Crystal & Space group & System & Functional & Remark & Result & experiment \\
\hline
Ag2BiGaSe4 & I-4, no. 82 & - & r2SCAN+D3(BJ) & doubtful: it includes the strain energy of another functional's geometry & energy of formation -0.3 eV/atom & - \\
cubic CdSe & F-43m, no. 216 & biaxial ε∥ = +1%, (110) plane & PET-MAD-S 1.6 (machine-learned potential) & - & mean lattice thermal conductivity at 300 K 9.893 W/(m K); mean lattice thermal conductivity at 300 K with a single isotope of each element 10.20 W/(m K) & unstrained CdSe (P63mc): thermal conductivity 4.53 W/(m K) (295 K) \\
NiPdSn4 & P4/mmm, no. 123 & under 4 GPa & HSEsol & - & lowest optical phonon at the zone centre (negative if imaginary) 83.89 cm⁻¹ & - \\
C3Lu2N6 & R32, no. 155 & biaxial ε∥ = +1.5%, (10-10) plane & HISS & - & calculated band gap 5.4 eV & - \\
Au3NbSe2Te2 & Cmm2, no. 35 & - & HSE06 hybrid DFT & - & calculated band gap 1.5 eV & - \\
BaHfAs2O8 & P-3 & - & r2SCAN meta-GGA & - & mean electron mass 0.48 m_e & - \\
GaLaSe2 & R-3m, no. 166 & - & DFT (PBEsol) & - & mean electron mass 0.61 m_e & - \\
Cu2ZnSiS2Se2 & C2 & - & DFT (PBEsol) & - & calculated smallest direct gap 0.811 eV & - \\
IO6PtRb & P312, no. 149 & - & r2SCAN meta-GGA & - & lattice constant a 5.189 Å; lattice constant c 6.408 Å; density 5.595 g/cm³; mean distance to the nearest neighbour 2.030 Å & - \\
Hf2N2Se & Immm & - & PET-OMat-S (machine-learned potential) & - & shear modulus (Hill average) 49.51 GPa; Young's modulus (Hill average) 130.9 GPa; energy relative to the P-3m1 structure 25.36 meV/atom; Poisson's ratio (Hill average) 0.322; longitudinal speed of sound in a polycrystal 4.653 km/s; transverse speed of sound in a polycrystal 2.384 km/s & - \\
HfSeTe & P3m1, no. 156 & under 6 GPa & sX-LDA & - & density of states within about 0.2 eV of the Fermi level 0.227 states/eV per atom & - \\
NaLiIn2O4 & I-4 & - & MACE-MPA-0 (machine-learned potential) & - & shear modulus (Hill average) 22.56 GPa; Young's modulus (Hill average) 60.28 GPa; highest zone-centre vibration of the computed cell 568.9 cm⁻¹; Poisson's ratio (Hill average) 0.336; longitudinal speed of sound in a polycrystal 4.511 km/s; transverse speed of sound in a polycrystal 2.243 km/s & - \\